In experiments on LuPO4 (I41/amd), the formation enthalpy is -3.378 eV/atom (powder, 298.15 K, oxide-melt solution calorimetry). With r2SCAN, we obtain for hexagonal lutetium phosphate [P6<sub>2</sub>22] an E<sub>f</sub> of -3.19 eV atom⁻¹.